First-principles data

Crystal & Symmetry & Case & Theory & Remark & Result & experimental value \\
\hline
lithium hexafluoromanganate(IV) & P4_2/mnm & -2.4% biaxial strain in the (001) plane & MACE-MPA-0 (machine-learned potential) & - & volume 10.5 Å³/atom & unstrained Li2MnF6 (P-3m1): volume 10.44 Å³/atom (diffraction) \\
SrCd2F6 & P-3m1 & - & SevenNet-l3i5 (machine-learned potential) & - & lowest optical phonon at the zone centre (negative if imaginary) 66.32 cm⁻¹ & - \\
SeTeW & - & nanosheet, +1% biaxial strain in its plane & DFT-PBEsol & - & lowest optical phonon at the zone centre (negative if imaginary) 139.8 cm⁻¹ & - \\
hafnium tungsten niobium nitride HfWNbN3 & Imm2 & - & WC & - & density of states within about 0.2 eV of the Fermi level 0.396 states/eV per atom & - \\
Al2B3GaN6 & Cm & - & SevenNet-0+D3(BJ) (machine-learned potential) & - & lowest optical phonon at the zone centre (negative if imaginary) 155.0 cm⁻¹ & - \\
yttrium scandium indium nitride YSc2InN4 & I-4m2 & +1.5% biaxial strain in the (001) plane & optB88-vdW & - & volume 13.0 Å³/atom & - \\
β-CdP2 & P43212 & - & DFT (r2SCAN) & - & computed smallest direct gap 1.825 eV & band gap 2.06 eV (single crystal, 300 K) \\
zirconium ditelluride & P-3m1 & +3% biaxial strain in the (0001) plane, other dimensions held & DFT (LDA) & - & density of states within about 0.2 eV of the Fermi level 0.282 states/eV per atom; mean Fermi velocity 4.367 10⁵ m/s; energy relative to the unstrained cell 15.06 meV/atom; mean in-plane stress, positive in tension 2.703 GPa & - \\
rhenium trioxide & P6_322 & -1.5% biaxial strain in the (0001) plane & DFT-PBEsol & - & strain normal to the (0001) plane 1.089 % & - \\
hafnium tin oxide HfSnO4 & Cmmm & - & GW (G0W0@PBE) & - & computed band gap 4.03 eV & - \\
corundum-type chromia & - & +1% biaxial strain in the (0001) plane, other dimensions held & PET-OMat-S (machine-learned potential) & - & energy relative to the unstrained cell 2.973 meV/atom; mean in-plane stress, positive in tension 4.542 GPa & - \\
GaTe & - & sheet, on the lattice of GaSe & HSE06@PBE & - & ionization potential 4.82 eV & - \\
gallium scandium oxide GaScO3 & R3c & - & DFT-PBEsol & - & density 5.087 g/cm³; mean distance to the nearest neighbour 1.960 Å; lattice constant a 5.172 Å; lattice constant c 13.75 Å; mean distance from the Sc site to its 6 nearest neighbours 2.114 Å & - \\
iron lead tantalum oxide FePb2TaO6 & C2/m & - & PET-OMat-S (machine-learned potential) & - & bulk modulus 79 GPa & - \\
ordered In0.5Al0.5Sb & P-4m2 & at 4 GPa & DFT (LDA) & - & computed smallest direct gap 1.078 eV & - \\
NbSSe & - & nanosheet, -0.75% biaxial strain in its plane & DFT-PBE & - & lowest optical phonon at the zone centre (negative if imaginary) 155.8 cm⁻¹ & - \\
zinc manganese telluride ZnMnTe2 & Pmmm & +2.25% biaxial strain in the (010) plane, other dimensions held & revTPSS & - & magnetic moment 0.00 μB/atom & - \\
Al3AsP2 & Imm2 & +1.6% biaxial strain in the (001) plane & DFT (LDA) & - & energy relative to the unstrained cell 3.855 meV/atom; mean in-plane stress, positive in tension 1.866 GPa & - \\
cobalt nickel silicide Co3NiSi8 & Cmmm & -1% biaxial strain in the (010) plane & DFT-PBE & - & volume 12.8 Å³/atom & - \\
Cd3MgSe3Te & P3m1 & - & DFT-PBEsol & - & lattice constant a 4.364 Å; lattice constant c 14.24 Å; density 5.135 g/cm³; mean distance to the nearest neighbour 2.636 Å; shortest distance from Te to its first shell of neighbours 2.733 Å; longest distance from Te to its first shell of neighbours 2.804 Å & - \\
MoS6Se2W3 & P3m1 & - & PBE+D3(BJ) & - & volume 18.0 Å³/atom & - \\
GeLaLiP2 & Pmmm & - & PET-OMat-S (machine-learned potential) & - & shear modulus (Hill average) 28.15 GPa; Young's modulus (Hill average) 73.37 GPa; Poisson's ratio (Hill average) 0.303; longitudinal speed of sound in a polycrystal 4.561 km/s; transverse speed of sound in a polycrystal 2.423 km/s; elastic Debye temperature 299.9 K & - \\
ordered Al0.25Ga0.75N & Pmm2 & - & HSE06@PBE & - & computed band gap 2.44 eV & Al0.25Ga0.75N (alloy, amorphous): optical gap 4.1 eV (film, from transmission cutoff near 300 nm, UV-visible transmission) \\
ordered Cd0.75Zn0.25I2 & - & nanosheet & DFT (LDA) & - & computed smallest direct gap 2.206 eV & - \\
ordered GaAs0.25P0.75 & Amm2 & - & AM05 & doubtful: it includes the strain energy of another functional's geometry & formation energy -0.38 eV/atom & - \\
Ca2SbTaO6 & I4/m & - & DFT (r2SCAN) & - & computed band gap 1.90 eV & - \\
CrO9P2Zn2 & C2 & - & PBE+U & - & magnetic moment 0.14 μB/atom & - \\
Al2As3GaIn3P3 & Cm & - & HSE06+D3(BJ) & - & computed smallest direct gap 1.849 eV & - \\
tetragonal strontium zirconate & - & - & SevenNet-l3i5 (machine-learned potential) & - & volume 14.4 Å³/atom & SrZrO3 (Pnma): volume 13.79 Å³/atom (diffraction) \\
indium gallium aluminum nitride In2GaAlN4 & Pm & +1% uniaxial strain along [010] & HSE06@PBE & - & computed band gap 1.70 eV & - \\
Al3As8B5 & Pm & - & PBE+D3(BJ) & - & volume 16.2 Å³/atom & - \\
strontium titanium ruthenium oxide Sr2TiRuO6 & I4/m & +3% uniaxial strain along [001], other dimensions held & DFT-PBEsol & - & density of states within about 0.2 eV of the Fermi level 0.274 states/eV per atom; spin polarisation near the Fermi level -62.76 %; largest spin moment on one atom 1.346 μB; energy relative to the unstrained cell 9.537 meV/atom; uniaxial stress, positive in tension 8.737 GPa & - \\